{"compound": "Pb4Se4SnTe", "space_group": "Cm", "system": "point defect v_Pb^{0} (site 2 of 4), 30-atom cell", "method": "DFT-r2SCAN", "calculated width of the largest electronic gap close to EF [eV]": 0.790, "calculated energy separation between the highest filled and lowest empty states [eV]": 0.000, "expt.": "undoped Pb4Se4SnTe (alloy, Fm-3m): band gap 0.14 eV (300 K, handbook value)"}
{"compound": "GeSi7Sn6", "space_group": "Imm2", "system": "point defect Sn_Si^{0} (site 5 of 7), 28-atom cell, from the pure elements", "method": "DFT-PBEsol", "formation energy E_f [eV]": 0.06}
{"compound": "Al6Cu3Ir", "system": "film with its surfaces parallel to the (11-20) planes, about 8 Å thick", "method": "WC", "mean density of states in a window of roughly ±0.2 eV centred on EF [states/eV per atom]": 0.279}
{"compound": "AlB4Cr2V", "space_group": "Pmmm", "method": "DFT (LDA)", "mean density of states in a window of roughly ±0.4 eV centred on EF [states/eV per atom]": 0.396}
{"compound": "AgGd2Zn(110) surface", "space_group": "P4/mmm", "system": "5.1 Å film", "method": "r2SCAN+SOC", "net magnetic moment μ [μB/atom]": 4.04}
{"compound": "FePdTe2", "space_group": "P-3m1", "method": "DFT-r2SCAN", "mean density of states in a window of roughly ±0.2 eV centred on EF [states/eV per atom]": 0.613, "average electron speed at the Fermi level [10⁵ m/s]": 5.249, "electron spin polarization in an energy window around EF [%]": -22.13, "maximum spin magnetic moment on a single atom [μB]": 3.072}
{"compound": "BeHgTe5Zn3", "space_group": "Imm2", "method": "DFT-PBEsol", "volume per atom [Å3/atom]": 28.0}
{"compound": "Cu2GaAlTe4", "space_group": "Fmm2", "method": "PET-OMAD-S (machine-learned potential)", "volume per atom [Å3/atom]": 27.0}
{"compound": "IrGe4", "space_group": "P3121", "system": "Sb substituting for Ir, 1 in 6", "method": "DFT (LDA)", "mean density of states in a window of roughly ±0.4 eV centred on EF [states/eV per atom]": 0.302}
{"compound": "L21 HfNi2Sn", "method": "DFT-PBEsol", "mean density of states in a window of roughly ±0.4 eV centred on EF [states/eV per atom]": 0.559}
{"compound": "Cr3Nb6V2Zr", "space_group": "Cmmm", "method": "DFT-HSE06", "volume per atom [Å3/atom]": 15.8}
{"compound": "Fe2Se2Tl(100) surface", "space_group": "I4/mmm", "system": "7.2 Å film", "method": "PBEsol+DMFT", "calculated Eg [eV]": 0.00}
{"compound": "Al4InSr2Zn3", "space_group": "P-4m2", "system": "point defect In_Al^{0} (site 2 of 3), 30-atom cell", "method": "DFT-HSE06", "mean density of states in a window of roughly ±0.4 eV centred on EF [states/eV per atom]": 0.277}
{"compound": "Ba5In2Zn(010) surface", "space_group": "Pbam", "system": "21.2 Å film", "method": "r2SCAN+SOC", "E_vac − EF [eV]": 2.06}
{"compound": "Na5NpO6", "space_group": "C2/m", "system": "Sr substituting for Na (site 3 of 3), 1 in 15", "method": "DFT-PBEsol", "lattice parameter a [Å]": 5.892, "cell parameter along the b axis [Å]": 10.09, "c lattice constant [Å]": 5.770, "mean dopant-site bond length (CN = 6) [Å]": 2.435, "volumetric strain based on volume per atom [%]": 3.183}
{"compound": "cubic Laves phase Al2La", "space_group": "Fd-3m", "system": "point defect Cd_Al, 1 in 32", "method": "DFT-r2SCAN", "lattice parameter a [Å]": 8.144, "mean dopant-site bond length (CN = 6) [Å]": 2.907, "volumetric strain based on volume per atom [%]": 0.439}